[HSE06@PBE] ordered In₀.₅Ga₀.₅P₀.₅As₀.₅ in Pm, no. 6, (010) surface plane, 18.3-Å-thick slab: calculated band-gap energy = 1.61 eV
[GGA-PBE] ordered Si₀.₅Ge₀.₅ in P6̄m2, no. 187, (0001) surface plane, H-terminated 12.9 Å slab: electron affinity χ = 3.62 eV
[vdW-DF2] Pt2Si in P-62m, (10-10) surface, 22.5 Å film: work function = 5.15 eV; vs experiment: Pt2Si (I4/mmm): work function 5.6 eV (approximate mid-value of reported values)
[GGA-PBE] AlGaNP in R3m, no. 160: volume per atom = 15.9 Å^3/atom
[rSCAN] HfTiSi2 in Pmn21, (100) surface, 5.5 Å film (remark: doubtful: it includes the strain energy of another functional's geometry): surface energy per unit area = 1.95 J m-2
[WC] ilmenite-type zinc tin trioxide, (0001) surface plane, 9.5-Å-thick slab: electron affinity χ = 4.83 eV
[LDA] SnGeBi2Sb2Te8 in C2/m (remark: doubtful: it includes the strain energy of another functional's geometry): formation energy referenced to the C2/m phases of SnBiSbTe₄ and GeBiSbTe₄ = 1.097 meV/atom
[LDA] FeB-type lanthanum monosilicide in Pnma, no. 62, indium substituting for silicon (InSi), 6.25% In doping: density of states within about 0.4 eV of the Fermi energy = 0.821 states/eV per atom
[GGA-PBE] calcite-type GaBO3 in R-3c, neutral Ga-on-B antisite, 40-atom cell: average outward movement of the atoms coordinating the defect site = 0.276 angstrom, greatest distance moved by any host atom = 0.287 angstrom
[LDA] zinc aluminate spinel, neutral oxygen monovacancy (VO), 28-atom supercell: average outward movement of the atoms coordinating the defect site = -0.092 angstrom, greatest distance moved by any host atom = 0.440 angstrom
[GGA-PBEsol] zinc-blende BP in F-43m, (110) surface, 6.4 Å film: ionization potential = 5.77 eV
[GGA-PBE] cubic mercury(II) telluride in F4̄3m, no. 216 (remark: doubtful): isotropic shear modulus μ (Hill approximation) = 10.95 GPa, modulus of elasticity (Hill average) = 29.68 GPa, elastic modulus C11 = 42.09 GPa, elastic modulus C12 = 30.27 GPa, elastic modulus C44 = 16.53 GPa, Poisson's ratio (Hill) = 0.355; vs experiment: shear modulus 14.6 GPa (290 K, Hill average from single-crystal stiffnesses), Young's modulus 39.4 GPa (290 K, Hill average from single-crystal stiffnesses), C11 53.6 GPa (cubic), C12 36.76 GPa (single crystal, 290 K, ultrasonic), C44 20.4 GPa (single crystal, 290 K), Poisson's ratio 0.344 (isotropic average of measured elastic constants)